Ni$_3$Bi$_4$ (C2/m) / PBEsol / cell volume per atom 20.4 A^3/atom
CsCl-type RuAl / PET-MAD-S 1.6 (machine-learned potential) / cell volume per atom 13.2 A^3/atom [measured: volume = 13.39 Å³/atom (diffraction)]
Cs$_7$K$_5$In$_2$As$_6$ (Pm) / PBE / cell volume per atom 42.2 A^3/atom
alpha-Sn / PBEsol / cell volume per atom 34.9 A^3/atom [measured: volume = 34.19 Å³/atom (diffraction)]
ordered Hf$_{0.5}$Ti$_{0.5}$N (P4/mmm) / PBEsol / cell volume per atom 10.4 A^3/atom
Si$_5$C$_3$ (P$\bar{4}$3m) / revPBE / cell volume per atom 12.8 A^3/atom
CsBSe$_3$ (P2$_1$/c) / PET-OMAD-S (machine-learned potential) / cell volume per atom 28.2 A^3/atom [measured: volume = 28.56 Å³/atom (diffraction)]
Ba$_2$ZrTiO$_6$ (P4mm) / MACE-MPA-0+D3(BJ) (machine-learned potential) / cell volume per atom 14.2 A^3/atom
BaSr$_2$Sn$_3$O$_9$ (P$\bar{3}$m1) / MACE-MPA-0 (machine-learned potential) / cell volume per atom 14.1 A^3/atom
HgIn$_2$ (I4/mmm) / PET-MAD-S 1.6 (machine-learned potential) / cell volume per atom 25.5 A^3/atom
ordered Sn$_{0.5}$Ge$_{0.5}$Te (Cm) / PET-MAD-S 1.6 (machine-learned potential) (remark: doubtful) / cell volume per atom 30.4 A^3/atom
InGaSeTe (R3m) / PET-OMAD-S+D3(BJ) (machine-learned potential) / cell volume per atom 27.3 A^3/atom